CsCl-type HfOs: calculated and measured properties

Formation energy
- calculated, GGA-PBEsol: -0.703 eV/atom
- calculated, revTPSS: -0.704 eV/atom
- calculated, the RPA on formation and cohesion (on r2SCAN's orbitals): -0.72 eV/atom
- calculated, r2SCAN+rVV10: -0.771 eV/atom
- calculated, GGA-PBE: -0.658 eV/atom
- calculated, PET-OMAD-S (machine-learned potential): -0.65 eV/atom
- calculated, SCAN: -0.818 eV/atom
- calculated, MACE-MPA-0 (machine-learned potential): -0.708 eV/atom
- calculated, r²SCAN: -0.774 eV/atom
- lab: -93.4 kJ/mol, or -0.484 eV/atom (formation enthalpy)

Lattice constant a
- calculated, GGA-PBEsol: 3.219 Å
- calculated, GGA-PBE: 3.254 Å
- lab: 3.239 Å (diffraction)

Volume
- calculated, AM05: 16.61 Å³/atom
- calculated, MACE-MPA-0 (machine-learned potential): 17.23 Å³/atom
- calculated, the RPA on the volume (on r2SCAN's orbitals): 16.89 Å³/atom
- calculated, GGA-PBEsol: 16.68 Å³/atom
- calculated, SCAN: 16.61 Å³/atom
- calculated, vdW-DF-cx: 16.88 Å³/atom
- calculated, PET-OMAD-S (machine-learned potential): 16.76 Å³/atom
- calculated, r²SCAN: 17.07 Å³/atom
- calculated, GGA-PBE: 17.32 Å³/atom
- calculated, SevenNet-0 (machine-learned potential): 17.33 Å³/atom
- calculated, PW91: 17.26 Å³/atom
- calculated, PET-MAD-S 1.6 (machine-learned potential): 17.09 Å³/atom
- calculated, revTPSS: 16.7 Å³/atom
- calculated, WC: 16.87 Å³/atom
- lab: 16.99 Å³/atom (diffraction)